ordered In0.25Ga0.25Al0.5N in C2/m, No. 12, at p = 2.5 GPa; r2SCAN; longest distance from Ga to its first shell of neighbours: 2.159 Å; change in volume: -1.024 %
TiSi2 in P6422; HSE06; lowest optical phonon at the zone centre (negative if imaginary): 149.2 cm⁻¹
ordered Sn0.5Ge0.25Si0.25O2 in Cmm2, No. 35; r2SCAN (remark: without LO-TO splitting); highest zone-center phonon frequency: 843 cm⁻¹
NaRa2O6Br in Fm-3m; PBEsol; volume: 14.3 Å³ per atom
ZrSn2S4Se2 in Cm, No. 8, biaxial ε∥ = -0.75%, (010) plane; LDA; volume: 22.5 Å³ per atom
Sc2Ni2Si in Immm, No. 71; r2SCAN; calculated band gap: 0.00 eV
L12 ZrPt3 in Pm-3m; BEEF-vdW; density of states within about 0.2 eV of the Fermi level: 0.212 states/eV per atom; mean Fermi velocity: 3.332 10⁵ m/s
Ba3Lu2O6 in I4/mmm, No. 139; PET-MAD-S 1.6 (machine-learned potential); shear modulus (Hill average): 40.17 GPa; Young's modulus (Hill average): 104.9 GPa; elastic constant C11: 132.9 GPa; elastic constant C12: 87.28 GPa; elastic constant C13: 56.16 GPa; elastic constant C33: 148.6 GPa
Na2Hf2O5 in C2/m, +1.5% uniaxial strain along [100], other dimensions held; HSE06; calculated band gap: 5.05 eV
CoTeI in Pmmn, No. 59, +1.6% uniaxial deformation along [100]; LDA; volume: 25.2 Å³ per atom
hexabromodisilane in R-3, No. 148, at p = 2 GPa; HSE06+D3; change in volume: -18.40 %
MoRh2Al in I4/mmm, No. 139; MACE-MPA-0 (machine-learned potential) (remark: without LO-TO splitting); highest zone-center phonon frequency: 240 cm⁻¹
SrSnTe2 in R-3m, No. 166; PBEsol; volume: 34.1 Å³ per atom
ordered Mg0.75Zn0.25O in Pmmm, No. 47; PBEsol; lowest optical phonon at the zone centre (negative if imaginary): 150.6 cm⁻¹; mean lattice thermal conductivity at 300 K: 18.77 W/(m K); mean lattice thermal conductivity at 300 K with a single isotope of each element: 19.37 W/(m K)
PbO in P63mc; LDA; volume: 19.9 Å³ per atom [expt.: PbO (P4/nmm): volume 19.83 Å³/atom (295 K, diffraction)]
Hf4C3O in Cmmm; r2SCAN; formation energy: -1.58 eV per atom
NiSe6I2 in P-1; rVV10; calculated band gap: 0.26 eV
zinc-blende cadmium telluride in F-43m, No. 216, +1.5% shear, axes [001] and [110]; Stillinger-Weber (force field); energy relative to the unstrained cell: 0.429 meV/atom; shear stress: 0.266 GPa
ordered In0.2Ga0.6Al0.2As0.4Sb0.6 in Cm, No. 8, at p = 3 GPa; PBEsol; calculated smallest direct gap: 0.372 eV
La2Ge2Te in R-3m; PBEsol; density of states within about 0.2 eV of the Fermi level: 0.400 states/eV per atom; Drude plasma energy (mean over directions): 3.449 eV; Drude plasma energy (in the basal plane): 4.039 eV; Drude plasma energy (along c): 1.748 eV; resistivity times mean free path, ρλ (mean over directions): 24.58 10⁻¹⁶ Ω m²; resistivity times mean free path, ρλ (in the basal plane): 18.44 10⁻¹⁶ Ω m²
CdMg2SSe2 in Imm2, No. 44; r2SCAN; highest zone-centre vibration of the computed cell: 340.7 cm⁻¹
Ti2ZnN MAX phase, +1.2% uniaxial deformation along [1-100]; r2SCAN+rVV10; density of states within about 0.2 eV of the Fermi level: 0.470 states/eV per atom; energy relative to the unstrained cell: 1.497 meV/atom; uniaxial stress, positive in tension: 3.377 GPa
SrHgIn2Ge in I4mm, -1.6% biaxial strain in the (110) plane; PBEsol; strain normal to the (110) plane: 1.944 %
ordered Sr2NCl0.5I0.5 in R-3m, No. 166; r2SCAN+D4 (remark: doubtful: it includes the strain energy of another functional's geometry); formation energy: -1.59 eV per atom
CsSrCO3F in P-6m2, No. 187; SevenNet-0 (machine-learned potential); shear modulus (Hill average): 19.77 GPa; Young's modulus (Hill average): 51.27 GPa; elastic constant C11: 71.56 GPa; elastic constant C12: 27.94 GPa; elastic constant C13: 25.07 GPa; elastic constant C33: 78.25 GPa
YAuC2 in Amm2, No. 38; HSE06 (remark: doubtful: it includes the strain energy of another functional's geometry); formation energy: 0.27 eV per atom
ordered W0.5Mo0.5Al in Pm, No. 6; TM; formation energy: -0.09 eV per atom
Zr2GeC in R3m, No. 160; MACE-MPA-0 (machine-learned potential) (remark: without LO-TO splitting); highest zone-center phonon frequency: 458 cm⁻¹
silver aluminum selenide in P-4m2, No. 115, biaxial ε∥ = +0.75%, (001) plane; r2SCAN; volume: 24.7 Å³ per atom [expt.: unstrained AgAlSe2 (I-42d): volume 23.83 Å³/atom (diffraction)]
ordered CsNi2Se1.5S0.5 in Amm2, No. 38; optB86b-vdW; density of states within about 0.2 eV of the Fermi level: 1.173 states/eV per atom
ordered ZnS0.6Se0.2Te0.2 in R3m, No. 160; PBEsol; shear modulus (Hill average): 30.14 GPa; Young's modulus (Hill average): 78.71 GPa; elastic constant C11: 110.5 GPa; elastic constant C12: 49.22 GPa; elastic constant C13: 39.80 GPa
V8Rh in I4/mmm, -1.2% uniaxial strain along [001]; r2SCAN; lowest optical phonon at the zone centre (negative if imaginary): 147.6 cm⁻¹